{"formula": "orthorhombic monostrontium ruthenate (SrRuO3)", "sg": "Imma", "xc": "GGA-PBE", "cell parameter a [Å]": 5.567, "lattice parameter b [Å]": 7.876, "unit-cell parameter c [Å]": 5.661, "ρ [g/cc]": 6.333, "average nearest-neighbour interatomic distance [Å]": 2.100, "shortest Ru nearest-neighbour distance [Å]": 2.006, "experiment": "SrRuO3 (orthorhombic perovskite, Pnma): density 6518 kg/m³"}
{"formula": "wurtzite aluminium antimonide", "xc": "GGA-PBEsol", "cell parameter a [Å]": 4.349, "unit-cell parameter c [Å]": 7.159, "ρ [g/cc]": 4.212, "average nearest-neighbour interatomic distance [Å]": 2.668, "shortest Al–X distance (X any atom) [Å]": 2.668, "experiment": "AlSb (F-43m): density 4.26 g/cm³ (300 K)"}
{"formula": "rhombohedral AlBiO3", "case": "P = 2.5 GPa", "xc": "GGA-PBEsol", "cell parameter a [Å]": 5.338, "ρ [g/cc]": 8.715, "average nearest-neighbour interatomic distance [Å]": 1.969, "average nearest-neighbor distance at the 6-coordinate Bi site [Å]": 2.401, "experiment": "AlBiO3 (perovskite, R3c) at ambient pressure: density 8.201 g/cm³ (from unit-cell volume); AlBiO3 (trigonal, R3c) at ambient pressure: a = 5.375, c = 13.393 Å"}
{"formula": "trigonal WMoN2", "sg": "P-3m1", "case": "-1.2% uniaxial strain parallel to [0001]", "xc": "GGA-PBE", "cell parameter a [Å]": 2.869, "unit-cell parameter c [Å]": 5.677, "ρ [g/cc]": 12.63, "average nearest-neighbour interatomic distance [Å]": 2.178, "shortest W nearest-neighbour distance [Å]": 2.176, "d_max from W to its first coordination shell [Å]": 2.176}
{"formula": "ScGaO3", "sg": "R3c", "case": "-2% biaxial strain in the (0001) plane", "xc": "GGA-PBE", "cell parameter a [Å]": 5.125, "unit-cell parameter c [Å]": 14.21, "ρ [g/cc]": 5.017, "average nearest-neighbour interatomic distance [Å]": 1.962, "shortest Sc nearest-neighbour distance [Å]": 2.055, "d_max from Sc to its first coordination shell [Å]": 2.175}
{"formula": "monoclinic VInS2Se2", "sg": "Cm", "case": "+1.5% uniaxial strain parallel to [001]", "xc": "PBE+D3(BJ)", "cell parameter a [Å]": 11.22, "lattice parameter b [Å]": 3.613, "unit-cell parameter c [Å]": 6.718, "ρ [g/cc]": 4.885, "average nearest-neighbour interatomic distance [Å]": 2.434, "shortest S nearest-neighbour distance [Å]": 2.327}
{"formula": "NaNb4O5F", "sg": "P4/mmm", "case": "+2% biaxial strain in the (001) plane", "xc": "r²SCAN", "cell parameter a [Å]": 4.237, "unit-cell parameter c [Å]": 8.151, "ρ [g/cc]": 5.602, "average nearest-neighbour interatomic distance [Å]": 2.178, "shortest F nearest-neighbour distance [Å]": 2.122, "d_max from F to its first coordination shell [Å]": 2.122}
{"formula": "orthorhombic Co2MnWP2", "sg": "Pmn2_1", "case": "+1% equibiaxial strain in (100)", "xc": "GGA-PBEsol", "cell parameter a [Å]": 3.498, "lattice parameter b [Å]": 5.857, "unit-cell parameter c [Å]": 6.731, "ρ [g/cc]": 10.08, "average nearest-neighbour interatomic distance [Å]": 2.277, "shortest Co nearest-neighbour distance [Å]": 2.190}
{"formula": "orthorhombic gallium orthovanadate (GaVO4)", "sg": "Cmmm", "xc": "r²SCAN", "cell parameter a [Å]": 6.270, "lattice parameter b [Å]": 6.564, "unit-cell parameter c [Å]": 2.859, "ρ [g/cc]": 5.212, "average nearest-neighbour interatomic distance [Å]": 1.874}
{"formula": "GaBP2", "sg": "P3m1", "xc": "GGA-PBE", "cell parameter a [Å]": 3.526, "unit-cell parameter c [Å]": 5.960, "ρ [g/cc]": 3.688, "average nearest-neighbour interatomic distance [Å]": 2.091}
{"formula": "monoclinic Au2P3", "sg": "C2/m", "case": "P = 4.5 GPa", "xc": "GGA-PBE", "cell parameter a [Å]": 5.838, "lattice parameter b [Å]": 14.45, "unit-cell parameter c [Å]": 4.654, "ρ [g/cc]": 8.713, "average nearest-neighbour interatomic distance [Å]": 2.250, "shortest Au nearest-neighbour distance [Å]": 2.333, "experiment": "Au2P3 (C2/m): a = 5.863, b = 14.439, c = 4.674 Å (X-ray diffraction, on the paper's own axes)"}
{"formula": "rhombohedral lithium gallium diselenide (LiGaSe2)", "sg": "R3m", "case": "ordered Pm structure with 50% unlike-atom pairs", "xc": "GGA-PBEsol", "cell parameter a [Å]": 4.062, "unit-cell parameter c [Å]": 19.64, "ρ [g/cc]": 4.210, "average nearest-neighbour interatomic distance [Å]": 2.384, "experiment": "LiGaSe2 (Pna21): density 4.24 g/cm³ (single crystal, calculated from X-ray cell)"}
{"formula": "tetragonal FeMoLa2Si2", "sg": "P-4m2", "xc": "GGA-PBE", "cell parameter a [Å]": 4.061, "unit-cell parameter c [Å]": 7.748, "ρ [g/cc]": 6.312, "average nearest-neighbour interatomic distance [Å]": 2.699}
{"formula": "rhombohedral SnGe2Si2", "sg": "R3m", "case": "P = 2 GPa", "xc": "GGA-PBE", "cell parameter a [Å]": 4.079, "unit-cell parameter c [Å]": 49.96, "ρ [g/cc]": 4.431, "average nearest-neighbour interatomic distance [Å]": 2.443, "shortest Ge nearest-neighbour distance [Å]": 2.397, "d_max from Ge to its first coordination shell [Å]": 2.657}
{"formula": "orthorhombic Sn3GeO8", "sg": "Immm", "xc": "GGA-PBE", "cell parameter a [Å]": 6.313, "lattice parameter b [Å]": 6.713, "unit-cell parameter c [Å]": 6.730, "ρ [g/cc]": 6.483, "average nearest-neighbour interatomic distance [Å]": 1.991, "shortest Sn nearest-neighbour distance [Å]": 2.036}
{"formula": "cubic AlLu4LiSe8", "sg": "F-43m", "xc": "GGA-PBEsol", "cell parameter a [Å]": 11.21, "ρ [g/cc]": 6.433, "average nearest-neighbour interatomic distance [Å]": 2.540, "shortest Lu nearest-neighbour distance [Å]": 2.705, "d_max from Lu to its first coordination shell [Å]": 2.850}
{"formula": "tetragonal CoK2As2O7", "sg": "P-42_1m", "xc": "PBE+U", "cell parameter a [Å]": 8.355, "unit-cell parameter c [Å]": 5.892}
{"formula": "D022 tantalum trialuminide", "case": "+2% uniaxial strain parallel to [110]", "xc": "GGA-PBEsol", "cell parameter a [Å]": 3.864, "unit-cell parameter c [Å]": 8.471, "ρ [g/cc]": 6.878, "average nearest-neighbour interatomic distance [Å]": 2.703, "shortest Al nearest-neighbour distance [Å]": 2.703, "d_max from Al to its first coordination shell [Å]": 2.867, "experiment": "unstrained TaAl3 (I4/mmm): density 7.02 g/cm³ (given as specific gravity); unstrained TaAl3 (I4/mmm): a = 3.841, c = 8.54 Å"}
{"formula": "ZrSiC2", "sg": "P3m1", "case": "+0.8% biaxial strain in the (0001) plane", "xc": "r²SCAN", "cell parameter a [Å]": 3.337, "unit-cell parameter c [Å]": 16.78, "ρ [g/cc]": 4.412, "average nearest-neighbour interatomic distance [Å]": 1.989, "shortest C nearest-neighbour distance [Å]": 1.879, "d_max from C to its first coordination shell [Å]": 2.210}
{"formula": "hexagonal CoRh", "sg": "P-6m2", "xc": "GGA-PBEsol", "cell parameter a [Å]": 2.619, "unit-cell parameter c [Å]": 4.136, "ρ [g/cc]": 10.94, "average nearest-neighbour interatomic distance [Å]": 2.562}
{"formula": "CuInW2O8", "sg": "P2", "case": "-1% uniaxial strain along [001]", "xc": "GGA-PBEsol", "cell parameter a [Å]": 4.799, "lattice parameter b [Å]": 5.813, "unit-cell parameter c [Å]": 4.936, "ρ [g/cc]": 8.130, "average nearest-neighbour interatomic distance [Å]": 1.896, "shortest Cu nearest-neighbour distance [Å]": 2.054}
{"formula": "SnSi3C2Ge2", "sg": "Pm", "case": "+1.6% biaxial strain in the (010) plane", "xc": "r²SCAN", "cell parameter a [Å]": 5.181, "lattice parameter b [Å]": 3.568, "unit-cell parameter c [Å]": 7.364, "ρ [g/cc]": 4.541, "average nearest-neighbour interatomic distance [Å]": 2.060, "shortest Sn nearest-neighbour distance [Å]": 2.238}
{"formula": "PtNi3Ge2Si2", "sg": "Pm", "case": "+0.5% biaxial strain in the (100) plane", "xc": "GGA-PBE", "cell parameter a [Å]": 5.402, "lattice parameter b [Å]": 3.486, "unit-cell parameter c [Å]": 5.889, "ρ [g/cc]": 8.573, "average nearest-neighbour interatomic distance [Å]": 2.366, "shortest Pt nearest-neighbour distance [Å]": 2.475}
{"formula": "monoclinic SnGe3Se2Te2", "sg": "Pm", "case": "-1% equibiaxial strain in (001)", "xc": "rev-vdW-DF2", "cell parameter a [Å]": 4.242, "lattice parameter b [Å]": 4.108, "unit-cell parameter c [Å]": 12.09, "ρ [g/cc]": 5.947, "average nearest-neighbour interatomic distance [Å]": 2.699, "shortest Se nearest-neighbour distance [Å]": 2.575}